Calculated properties

RbBa3Ge4 (Pmm2, no. 25)
functional: r2SCAN
formation energy from the elements: -0.56 eV/atom

SrPb(TeO3)2 (Pm, no. 6)
functional: HSE06
computed band gap: 2.72 eV

BaIrSi3 (I4mm, no. 107)
functional: r2SCAN
average volume per atom: 19.4 Å³ per atom

AuScSe2 (R-3m, no. 166)
functional: HSE06
computed minimum vertical gap between the valence and conduction bands: 2.22 eV
computed electronic band gap E_g with SOC included: 1.33 eV

CdZnTe2 (R3m, no. 160)
functional: r2SCAN+rVV10
B_0: 46 GPa
rigidity modulus: 18 GPa
Young's modulus of elasticity: 48 GPa

Cs3S4I9 (P2, no. 3), gap: HSE06, wavelength: 589, thickness: 500
functional: r2SCAN+rVV10 with independent particles and HSE06's gap, at long wavelengths
static refractive index in the independent-particle approximation: 2.16
static birefringence Δn (IPA): 0.614

Zr2BCl2 (P-3m1)
functional: optB86b-vdW
average volume per atom: 19.2 Å³ per atom

Li2RhH3 (Immm)
functional: linear response in r2SCAN
e-ph coupling parameter λ from the r²SCAN meta-GGA: 0.39

TaRh2Zn (Fm-3m)
functional: r2SCAN
total magnetic moment per atom: 0.00 μB/atom

Tl2PbSe3 (I4/mmm, no. 139)
functional: r2SCAN
total magnetic moment per atom: 0.00 μB/atom

K2BeO2 (P2_1/c, no. 14)
functional: HSE06
computed minimum vertical gap between the valence and conduction bands: 4.92 eV

PdBrCl (P2_1/c, no. 14)
functional: r2SCAN+rVV10
average volume per atom: 24.4 Å³ per atom

RbPb2F5 (Immm, no. 71)
functional: HSE06
high-frequency dielectric constant ε_∞: 2.72
lowest optical phonon frequency: -13 cm⁻¹
frequency of the highest phonon mode: 443 cm⁻¹

titanium monoantimonide (P6/mmm, no. 191)
functional: r2SCAN
formation energy from the elements: -0.52 eV/atom
measured: TiSb (P63/mmc): formation enthalpy = -126.6 kJ/mol, or -0.6561 eV/atom (powder, 298 K, high-temperature direct synthesis calorimetry)

HgPo (Fm-3m)
functional: r2SCAN+rVV10
total magnetic moment per atom: 0.00 μB/atom

chalcopyrite zinc silicon arsenide
functional: r2SCAN
mass density: 4.71 g/cc
formation energy ΔE_cp relative to the most competing phases: -106 meV/atom
cohesive energy: 3.25 eV/atom
measured: density = 4.69 g/cm³ (298 K, pycnometry)

RbCu2Si (R-3m, no. 166)
functional: PBEsol
average volume per atom: 22.4 Å³ per atom

Tc3Al (P4/mmm)
functional: r2SCAN
total magnetic moment per atom: 0.00 μB/atom

VCoP2 (P6_3/mmc, no. 194)
functional: r2SCAN
average volume per atom: 12.6 Å³ per atom

Ti3CdB4 (R-3m, no. 166)
functional: r2SCAN
total magnetic moment per atom: 0.00 μB/atom

BaNi2P2 (I4/mmm, no. 139)
functional: r2SCAN, from the optical spectrum
intraband plasma energy ħω_p: 4.96 eV

Ba2SrTaO5(OH) (P1, no. 1)
functional: r2SCAN
formation energy from the elements: -2.92 eV/atom

Bi2SnSe4 (P3m1, no. 156)
functional: r2SCAN+rVV10
total magnetic moment per atom: 0.00 μB/atom

osmium ditelluride (Pa-3, no. 205)
functional: r2SCAN
mass density: 11.07 g/cc
formation energy ΔE_cp relative to the most competing phases: 15 meV/atom
cohesive energy: 4.35 eV/atom
DOS at the Fermi level: 0.02 per eV per atom

PdBi (Cmcm, no. 63)
functional: PBE
mass density: 11.90 g/cc
formation energy ΔE_cp relative to the most competing phases: 18 meV/atom
cohesive energy: 3.41 eV/atom
DOS at the Fermi level: 0.45 per eV per atom
measured: PdBi (sobolevskite, P63/mmc): density = 11.88 g/cm³ (X-ray density)

WMoTe2 (P-6, no. 174)
functional: r2SCAN+rVV10
average volume per atom: 27.2 Å³ per atom

LiBaCl3 (Imma, no. 74)
functional: r2SCAN
average volume per atom: 23.9 Å³ per atom

Pd3Sb (Cmcm, no. 63)
functional: r2SCAN
total magnetic moment per atom: 0.00 μB/atom

SrHg2Tl (P4/mmm, no. 123)
functional: r2SCAN, from the optical spectrum
intraband plasma energy ħω_p: 6.33 eV

zinc chloride (I-42d, no. 122)
functional: r2SCAN+D4
Cl EFG V_zz: -12.19 10²¹ V/m²
chlorine quadrupole asymmetry parameter: 0.84
chlorine-35 nuclear quadrupole resonance (NQR) frequency: 13.37 MHz
³⁵Cl nuclear quadrupole coupling constant: 24.08 MHz

LiIrAl2 (Fm-3m, no. 225)
functional: r2SCAN
average volume per atom: 13.5 Å³ per atom
measured: volume = 13.54 Å³/atom (diffraction)

stannous sulfate (Pnma, no. 62)
functional: r2SCAN
remark: without LO-TO splitting
top zone-centre optical mode: 1247 cm⁻¹